Computed values

compound, space group, case, measured, theory, remark, result
thio-LISICON Li4GeS4, -, -, -, SCAN, -, E_form -1.22 eV atom⁻¹
2H-AlN, -, -, bulk modulus 202 GPa (wurtzite), BLYP, -, bulk modulus K 186 GPa
PbF2, Fm-3m, -, "shear modulus 22.7 GPa (β), Young's modulus 60.6 GPa (β), Poisson's ratio 0.33 (β), C11 96.08 GPa (single crystal, single-crystal elastic measurement), C12 47.1 GPa (at room temperature)", BLYP, -, aggregate shear modulus 22.1 GPa; E_iso 59.4 GPa; ν (polycrystalline) 0.341; elastic stiffness constant C11 98.4 GPa; elastic stiffness constant C12 44.5 GPa; elastic stiffness constant C13 44.5 GPa
chalcopyrite CdSnP2, I-42d, -, -, r²SCAN+D3, -, volume 25.1 Å³ per atom
SbF3, Ama2, -, optical gap 4.3 eV (UV-vis-NIR absorption edge), vdW-DF2, -, calculated E_gap 4.51 eV
cubic perovskite CaTiO3, -, -, "CaTiO3 (Pnma): volume 11.17 Å³/atom (298 K, diffraction)", DFT (r2SCAN), -, volume 11.4 Å³ per atom
rock salt CaS, -, -, band gap 4.4 eV, RPBE, -, calculated E_gap 2.59 eV
W18O49, P2/m, -, volume 13.13 Å³/atom (diffraction), vdW-DF3-opt2, -, volume 13.3 Å³ per atom
chalcopyrite LiGaTe2, I-42d, -, "a = 6.338, c = 11.701 Å (chalcopyrite, 300 K, powder XRD)", HSE06+D3, -, cell parameter a 6.184 Å; c 11.669 Å
Tl3CuNb2Se12, P21/c, -, -, "HSE06, corrected for spin-orbit coupling", it relaxed far from the starting structure, calculated E_gap 1.74 eV
K3GdF6, P21/c, -, -, optB86b-vdW, -, volume 18.9 Å³ per atom
L12 Fe3Pt, -, -, "saturation moment per atom 2.2 μB (Cu3Au (L1_2) type, ordered, extrapolated to 0 K, magnetization)", rVV10, -, net magnetization 2.09 Bohr magnetons per atom
perovskite KZnF3, Pm-3m, -, static permittivity 8.85, DFT-LDA, -, static dielectric constant 9.3
omeiite (OsAs2), Pnnm, -, "a = 5.412, b = 6.19, c = 3.013 Å (on the paper's own axes)", BLYP, -, cell parameter a 5.542 Å; cell length b 6.352 Å; c 3.145 Å
Re2P, Pnma, -, -, B3LYP, -, aggregate shear modulus 183 GPa; E_iso 454 GPa; ν (polycrystalline) 0.240; elastic stiffness constant C11 638 GPa; elastic stiffness constant C12 189 GPa; elastic stiffness constant C13 182 GPa
C15 ZrFe2, Fd-3m, -, -, HSEsol, -, elastic stiffness constant C33 235 GPa; elastic stiffness constant C44 78.0 GPa; elastic stiffness constant C66 78.0 GPa
Ba2BiInSe5, Cmc21, -, band gap 1.4 eV, "r²SCAN, corrected for spin-orbit coupling", -, calculated E_gap 1.35 eV
Tl2O, R-3m, -, -, "HSE06, corrected for spin-orbit coupling", -, calculated E_gap 1.06 eV
SmNbO4, C2/c, -, "static permittivity 18.8 (ceramic, microwave frequency (GHz))", HSEsol, -, static dielectric constant 19.0
LuNi, Pnma, -, -, HSE06+D3, -, volume 17.7 Å³ per atom
jadarite (NaLiHSiB3O8), -, -, -, PBE+D3, -, cell parameter a 6.763 Å; cell length b 13.859 Å; c 7.689 Å; unit-cell angle β 124.16 deg
B2 ScPt, Pm-3m, -, a = 3.27 Å (CsCl type), revPBE+D3, -, cell parameter a 3.241 Å
CsSbSe2, P21/c, on the r2SCAN+rVV10 structure, -, QSGW, -, "calculated smallest direct band-gap energy Eg,dir 3.00 eV"
ZnSnSb2, I-42d, -, -, r²SCAN+D4, -, E_form -0.09 eV atom⁻¹